{"compound": "HfSi4C5", "space_group": "R3m", "method": "PET-MAD-S 1.6 (machine-learned potential)", "remark": "without LO-TO splitting", "top optical phonon [cm-1]": 897}
{"compound": "β-PbO2", "space_group": "P42/mnm", "method": "PW91", "remark": "without LO-TO splitting", "top optical phonon [cm-1]": 570, "lab value": "highest zone-centre phonon = 653 cm⁻¹ (Raman)"}
{"compound": "As2 Cl12 Cs4 Mn1", "space_group": "#166", "method": "DFT-PBEsol", "remark": "without LO-TO splitting", "top optical phonon [cm-1]": 321}
{"compound": "vacancy-ordered double perovskite cesium tellurium chloride", "system": "+2% biaxial strain in the (001) plane", "method": "DFT-PBEsol", "remark": "without LO-TO splitting", "top optical phonon [cm-1]": 277, "lab value": "unstrained Cs2TeCl6 (Fm-3m): highest zone-centre phonon = 289 cm⁻¹ (single crystal, Raman)"}
{"compound": "Mo1 N4 Nb2 Ti1", "space_group": "#156", "method": "PET-MAD-S 1.6 (machine-learned potential)", "remark": "without LO-TO splitting", "top optical phonon [cm-1]": 567}
{"compound": "Ga2 In1 Sb3", "space_group": "#156", "method": "PET-MAD-S 1.6 (machine-learned potential)", "remark": "without LO-TO splitting", "top optical phonon [cm-1]": 212}
{"compound": "Ag1 In4 Ni1", "space_group": "#97", "method": "SevenNet-0 (machine-learned potential)", "remark": "without LO-TO splitting", "top optical phonon [cm-1]": 146}
{"compound": "ordered Cd0.5Hg0.5S", "space_group": "#156", "system": "+2% uniaxial strain along [0001]", "method": "PET-MAD-S 1.6 (machine-learned potential)", "remark": "without LO-TO splitting", "top optical phonon [cm-1]": 287}
{"compound": "Bi4O3S3", "space_group": "P2/m", "method": "SevenNet-l3i5 (machine-learned potential)", "remark": "without LO-TO splitting", "top optical phonon [cm-1]": 346}
{"compound": "MgCu2-type HfMo2", "method": "DFT (r2SCAN)", "remark": "without LO-TO splitting", "top optical phonon [cm-1]": 334}
{"compound": "Ba2 N2 Zn1", "space_group": "#139", "system": "-3% biaxial strain in the (100) plane, other dimensions held", "method": "MACE-MPA-0 (machine-learned potential)", "remark": "without LO-TO splitting", "top optical phonon [cm-1]": 694}
{"compound": "C3 Si2 Sn1", "space_group": "#44", "method": "DFT-PBEsol", "remark": "without LO-TO splitting", "top optical phonon [cm-1]": 825}